Calculated properties

wurtzite magnesium telluride (11-20) surface, t_film = 11.4 Å by PBE+D3(BJ) => CBM depth below vacuum 3.2 eV
NiIrSi2, slab cut parallel to the (010) plane, ~12 Å thick, indexed on the ordered crystal's axes, outermost Ir replaced by Co by r²SCAN+rVV10 => electron work function 4.6 eV
Al2ScYO6 in R32 by AM05 => cell volume per atom 10 Å³ per atom
NaO3I in P213 by MACE-MPA-0 (machine-learned potential) => cell volume per atom 17 Å³ per atom [observed: NaO3I (Pna21): volume 14.94 Å³/atom (diffraction)]